formula  symmetry  case  experiment  method  remark  result
KLi2SbS4  I-42m, #121  -  -  PET-OMat-S (machine-learned potential)  -  elastic constant C44 13.69 GPa; highest zone-center phonon frequency of the computed cell 366.9 1/cm; Poisson's ratio from the Hill-averaged bulk and shear moduli 0.284; longitudinal sound velocity vl (polycrystalline) 3.961 km/s; polycrystalline shear wave velocity 2.175 km/s; Debye characteristic temperature from elastic data 247.7 K
MoVC2  P6_3/mmc, #194  -  -  SCAN  -  D(E) averaged from about 0.2 eV below to about 0.2 eV above EF 0.715 states/eV per atom
BaAg2Sn2  I4/mmm, #139  -  -  HISS  -  frequency of the lowest Γ-point optical mode (negative values denote imaginary frequencies) 28.81 1/cm
Cd5HgO6  C2/m, #12  -  -  r2SCAN  -  a-axis length 5.806 Å; b-axis length 10.03 Å; c-axis length 5.804 Å; D_calc 8.965 g/cm^3; avg. NN distance rNN 2.331 Å; lattice parameter β (conventional cell) 109.8 °
8H-SiC  P63mc  -1.5% uniaxial strain along [0001]  unstrained SiC (8-layer polytype, P63mc): volume = 10.34 Å³/atom (diffraction)  r2SCAN  -  atomic volume 10.2 Å3/atom
Mg3CoMn6O16  P3m1, #156  -  -  r2SCAN0  not the ground state  total magnetic moment per atom 0.81 μB/atom
Ca2SbH  P4/nmm  -  -  PET-MAD-S 1.6 (machine-learned potential)  -  bulk modulus 42 GPa
Cu2GaZn3  P-4m2  on the lattice of Cu2GaAl3  -  r2SCAN  -  c-axis resistivity–mean free path product 7.871 10⁻¹⁶ Ω m²
CaLaCoCu  Amm2, #38  -  -  HSE06  -  D(E) averaged from about 0.2 eV below to about 0.2 eV above EF 0.597 states/eV per atom
Y2NiZnSi2  Pmm2, #25  -  -  BLYP  doubtful: it includes the strain energy of another functional's geometry  formation energy -0.66 eV/atom
CuIn2AsSe2  I-4m2, #119  (001) in-plane biaxial strain of +1.5%  -  BEEF-vdW  -  atomic volume 27.8 Å3/atom
Zr6In3CAs2  Cm, #8  -  -  HSE06  -  calculated VBM–CBM gap 0.00 eV
CaGa2Se4  Cccm  -  -  r2SCAN  -  average electronic part of the relative permittivity 6.208; long-wavelength refractive index n∞ averaged over polarisation directions 2.492
Ta2SiGe  Cmmm, #65  -  -  HSE06  -  calculated VBM–CBM gap 0.00 eV
IrAsTe  Pmn21  -1% biaxial strain in the (100) plane  -  SevenNet-0 (machine-learned potential)  -  atomic volume 21.0 Å3/atom
MoP2  C2/m, #12  (001) in-plane biaxial strain of -1.5%  -  WC  -  atomic volume 14.2 Å3/atom